- Mn2AuZn [P4/mmm]: DFT-PBEsol ΔE_f 0.09 eV/atom
- antimony tritelluride [R3̄m]: SevenNet-0+D3(BJ) (machine-learned potential) Hill-averaged shear modulus G_H 12.19 GPa, Young's modulus (Voigt–Reuss–Hill average) 33.44 GPa, c11 62.70 GPa, c12 31.09 GPa, c13 36.34 GPa, c33 56.91 GPa [experiment: shear modulus = 18 GPa (polycrystal, 300 K, resonant ultrasound), Young's modulus = 45 GPa (polycrystal, 300 K, resonant ultrasound)]